Simulation summary

Formula  Space group  System  Functional  Remark  Result  experimental value
ZnNi$_{3}$O$_{4}$  R$\bar{3}$m  -  PBEsol  -  mean electron effective mass 1.16 electron masses  -
Mg$_{4}$V$_{2}$O$_{9}$  P$\bar{3}$c1  -  PET-MAD-S 1.6 (machine-learned potential)  -  elastic constant C44 59.24 GPa; Poisson's ratio (Hill average) 0.293; longitudinal speed of sound in a polycrystal 8.298 km/s; transverse speed of sound in a polycrystal 4.489 km/s; elastic Debye temperature 693.9 K  -
ZrSiGe$_{2}$  P3m1  -  MACE-MPA-0 (machine-learned potential)  -  formation energy 0.16 eV per atom  -
Si3GeO8  Cmmm  -  PBEsol  -  theoretical smallest direct gap 3.865 eV  -
Ga$_{3}$Al$_{3}$As$_{2}$PSb$_{3}$  P31m  P31m order with 67% unlike pairs  PBEsol0  -  theoretical band gap 1.50 eV  -
As$_{3}$Ga$_{3}$N$_{4}$Sb$_{2}$  P3m1  on the lattice of In3Ga3N4Sb2  LDA  -  density of states within about 0.4 eV of the Fermi level 0.331 states/eV per atom  -
Hf$_{3}$S$_{4}$Se$_{2}$  P3m1  -  vdW-DF-cx  doubtful: it includes the strain energy of another functional's geometry  energy relative to the P-3m1 order with 17% unlike pairs -3.325 meV/atom  -
zinc germanium nitride  P$\bar{6}$m2  -  PBE+D3(BJ)  -  density 5.329 g/cm³; mean distance to the nearest neighbour 1.877 Å; lattice constant a 3.252 Å; lattice constant c 5.651 Å; mean distance from the Ge site to its 3 nearest neighbours 1.877 Å  -
manganese(II) bromide  -  two-dimensional crystal, +1% biaxial strain in its plane  r²SCAN0  -  net magnetic moment 1.67 μB per atom  -
Sr$_{2}$SnZrS$_{2}$O$_{4}$  I4/m  -  HSE06@PBE  -  theoretical smallest direct gap 4.628 eV  -
zinc silicon nitride  P3m1  +2% uniaxial strain along [0001]  LDA  -  volume 10.3 Å³ per atom  -
Mg$_{7}$S$_{6}$Se  Imm2  -  PET-OMat-S (machine-learned potential)  -  volume 23.6 Å³ per atom  -
Pb$_{2}$GeSiO$_{8}$  Cmm2  -  PBEsol  -  lattice constant a 6.527 Å; lattice constant b 6.553 Å; lattice constant c 6.238 Å; density 8.005 g/cm³; mean distance to the nearest neighbour 1.892 Å  -
Hf$_{2}$V$_{2}$WMo  C2/m  -  PBE  -  density of states within about 0.2 eV of the Fermi level 1.158 states/eV per atom; shear modulus (Hill average) 54.57 GPa; Young's modulus (Hill average) 148.7 GPa  -
CdZnS2  P-4m2  -1.5% uniaxial strain along [100]  MACE-MPA-0 (machine-learned potential)  -  energy relative to the unstrained cell 1.085 meV/atom; uniaxial stress, positive in tension -1.008 GPa  -
ferrous sulfate  Cmcm  -  HSE06  -  net magnetic moment 0.67 μB per atom  -
Pd$_{3}$Mn  Pm$\bar{3}$m  on the lattice of Ni3Mn  PBE  -  mean distance to the nearest neighbour 2.521 Å; mean distance from the Pd site to its 12 nearest neighbours 2.521 Å  -
Ge$_{2}$Si  Imm2  -  PBEsol  -  theoretical smallest direct gap 0.823 eV  -
AuTlCl4  C2/m  -  PBE+D3(BJ)  -  formation energy -0.46 eV per atom  -
HfPtS$_{2}$Se$_{2}$  P3m1  -  PBE0@PBE  -  theoretical smallest direct gap 2.578 eV  -
gallium nitride  -  -  GFN1-xTB (tight binding)  -  elastic constant C44 42.46 GPa; Poisson's ratio (Hill average) 0.269; Vickers hardness (empirical estimate) 7.979 GPa; longitudinal speed of sound in a polycrystal 5.582 km/s; transverse speed of sound in a polycrystal 3.139 km/s; elastic Debye temperature 442.7 K  C44 = 105 GPa (wurtzite), Poisson's ratio = 0.255 (isotropic average of measured elastic constants), Vickers hardness = 12 GPa (295 K), longitudinal speed of sound = 7.8 km/s (from the single-crystal elastic constants), transverse speed of sound = 4.44 km/s (from the single-crystal elastic constants), Debye temperature = 636 K (wurtzite, 0 K, from elastic constants, derived from measured elastic constants)
NiCdPb$_{8}$  C222  on the lattice of NiCdSn8  r²SCAN  -  density of states within about 0.2 eV of the Fermi level 0.436 states/eV per atom  -
Cu2TeSe  P-6m2  -3% biaxial strain in the (0001) plane, other dimensions held  revPBE  -  density of states within about 0.2 eV of the Fermi level 0.576 states/eV per atom; energy relative to the unstrained cell 20.04 meV/atom; mean in-plane stress, positive in tension -5.808 GPa  -
ZrIn$_{3}$  Pm$\bar{3}$m  -  r²SCAN+rVV10  doubtful  mean Fermi velocity 6.668 10⁵ m/s  -